DFT results

| Compound | Space group | Case | experiment | Theory | Remark | Result |
|---|---|---|---|---|---|---|
| cubic Mn2FeGe | F-43m | - | - | DFT-r2SCAN | doubtful | volume 12.6 Å³ per atom |
| V3Co | Pm-3n | As substituting for V, 1 in 24 | - | DFT-PBEsol | - | density of states within about 0.4 eV of the Fermi level 1.018 states/eV per atom |
| BaAg4Sb2 | P42/mnm | (100) surface, 12.7 Å film | - | HSEsol | - | work function 4.30 eV |
| HfZr2Ru3Ge2Si | Amm2 | - | - | HISS | - | volume 15.8 Å³ per atom |
| La10N2O4Se7S | Cm | - | - | SevenNet-0 (machine-learned potential) | - | volume 23.8 Å³ per atom |
| tetragonal HfZrTi2N4 | P4mm | - | - | DFT-HSE06 | - | computed band gap 0.00 eV |
| rhombohedral Hg3ZnSe2Te2 | R3m | - | - | Stillinger-Weber (force field) | - | volume 29.2 Å³ per atom |
| CsGdCdSe3 | Cmcm | Ga substituting for Cd, 1 in 6 | - | DFT-PBEsol | - | lattice constant a 4.254 Å; lattice constant b 15.87 Å; lattice constant c 11.07 Å; mean distance from the doped site to its 4 nearest neighbours 2.432 Å; change in volume per atom 0.494 % |
| rhombohedral BaSrPBr(11-20) | R3m | 6.8 Å film | - | PET-OMat-S+D3(BJ) (machine-learned potential) | - | surface energy 0.75 J/m² |
| monoclinic CaGa4O7 | C2/c | Hg_Ga (site 2 of 2), 1 in 8 | - | PBEsol+D3(BJ) | doubtful: it includes the strain energy of another functional's geometry | substitution energy 6.14 eV |
| triclinic ordered Sn0.25Ge0.75 | P-1 | Pb_Sn (next to 2 Ge and 2 Sn), 1 in 8 | - | BEEF-vdW | doubtful: it includes the strain energy of another functional's geometry | substitution energy 0.51 eV |
| delafossite CuGaO2 | - | P_Ga, 14.3% P | undoped CuGaO2 (R-3m): band gap = 2.55 eV (powder, optical absorption) | DFT-PBEsol | - | computed widest gap near the Fermi level 1.123 eV; computed gap between filled and empty levels 1.123 eV |
| trigonal HfZr4Se7Te3 | P3m1 | Cl_Se (site 7 of 7), 1 in 21 | - | r2SCAN+D3(BJ) | - | density of states within about 0.4 eV of the Fermi level 0.272 states/eV per atom |
| tetragonal NbRhAu(110) | I4mm | 11.9 Å film | - | mBEEF | - | work function 4.96 eV |
| monoclinic Ga2AlAsTe3 | Cm | - | - | DFT-PBEsol | - | volume 28.1 Å³ per atom |
| monoclinic MgLa2Y(100) | C2/m | 5.2 Å film | - | DFT-HSE06 | - | computed band gap 0.00 eV |
| tetragonal Sc3Ru2Cu(110) | P4/mmm | 6.8 Å film | - | DFT-r2SCAN | - | work function 4.08 eV |
| CaTi2O4-type MgAl2O4 | - | Pb_Mg, 1 in 6 | - | DFT-HSE06 | - | lattice constant a 2.823 Å; lattice constant b 9.275 Å; lattice constant c 9.516 Å; mean distance from the doped site to its 6 nearest neighbours 2.358 Å; change in volume per atom 4.855 % |
| orthorhombic Ta5Ru6Cu(001) | Immm | 13.1 Å film | - | DFT-r2SCAN | - | mean distance to the nearest neighbour 2.615 Å; distance between the film's outermost nuclei 11.29 Å; shortest distance between two atoms 2.512 Å |
| Zr2TaFe | P4mm | (110) surface, 6.6 Å film | - | DFT (LDA) | - | magnetic moment 0.00 μB per atom |
| HfTe3 | P21/m | Ta substituting for Hf, 1 in 8 | - | vdW-DF3-opt1 | doubtful: it includes the strain energy of another functional's geometry | substitution energy 1.44 eV |
| monoclinic Li3SbNi2O6 | C2/m | - | - | HISS | - | magnetic moment 0.33 μB per atom |
| ZnV2O6 | Amm2 | (110) surface, 7.4 Å film | - | DFT-HSE06 | - | ionization energy 8.81 eV |
| cubic TaNbWMo | F-43m | V_Ta^0, 32-atom cell, from the pure elements | - | OFR2 | doubtful: it includes the strain energy of another functional's geometry | formation energy 5.05 eV |